Calculated properties

Calculations on zinc-blende SiSn with PET-OMat-S (machine-learned potential) yield an energy relative to the Pm phase of -23.89 meV/atom.
Calculations on Ga2AgLiSi2 (P-3m1) with PBEsol (remark: doubtful: it includes the strain energy of another functional's geometry) yield a formation energy per atom of 0.10 eV per atom.
Calculations on an atomically thin sheet of Bi2ZnTe4 with LDA yield an electron band mass of 0.21 m0.
Calculations on ZrTi2HfSi4 (Pmmm) with PET-OMAD-S (machine-learned potential) yield a K0 of 125 GPa.
Calculations on Ge13Sn3 (Cm) with GFN1-xTB (tight binding) yield an average volume per atom of 25.7 A^3/atom.
Calculations on CrMg6LiO8 (P4/mmm) with mBJ (remark: doubtful) yield an electron band mass of 0.87 m0.
With PBEsol, we obtain for PbSrO2 (P4/mmm) an elastic constant C44 of 40.14 GPa, a νH of 0.285, a speed of sound (longitudinal, polycrystalline) of 4.540 km/s, a transverse acoustic velocity vT in polycrystalline form of 2.488 km/s and a Debye temperature ΘD from the average sound velocity of 320.5 K.
With r2SCAN, we obtain for NiPtRu2Si8 (R3m) an average DOS within approximately ±0.4 eV of the Fermi level of 0.312 states/eV per atom.
Calculations on SnAuNi2 (Cmcm) ([100] axis strained uniaxially by -1.2%) with PET-MAD-S 1.6 (machine-learned potential) yield a ΔE vs. the undeformed cell of 0.198 meV/atom and an applied uniaxial stress (σ > 0 for tension) of -0.387 GPa.
With PBEsol, we obtain for Cu4O2SeS (P2) ((001) in-plane biaxial strain of -2.25%, no out-of-plane cell relaxation) an average DOS within approximately ±0.2 eV of the Fermi level of 0.418 states/eV per atom and a ΔE vs. the undeformed cell of 10.61 meV/atom.
Calculations on Cr4CoCdO8 (F-43m) with PBE+U yield a magnetic moment of 0.64 Bohr magnetons per atom.
Calculations on defect chalcopyrite Al2HgS4 with SCAN (remark: doubtful: it includes the strain energy of another functional's geometry) yield a formation energy per atom of -1.00 eV per atom.
Calculations on cubic perovskite NiLaO3 (at a pressure of 3 GPa) with PBE yield an average volume per atom of 11.1 A^3/atom. In the lab, NiLaO3 (R-3c) at ambient pressure shows a volume of 11.25 Å³/atom (diffraction).
With r2SCAN, we obtain for CdPbSe2 (P3m1) (at a pressure of 2 GPa) a lattice parameter a of 4.272 Å, a c-axis lattice parameter of 8.122 Å, a calculated density of 6.177 g/cm³, an average nearest-neighbor distance of 2.690 Å and an avg. NN distance at the Cd site (4 neighbors) of 2.630 Å.
Calculations on Ti2ZrPb3O9 (Pmm2) with PW91 yield a formation energy per atom of -2.49 eV per atom.
Calculations on V2MoS6 (P42/mnm) with r2SCAN+rVV10 yield an average DOS within approximately ±0.4 eV of the Fermi level of 0.706 states/eV per atom.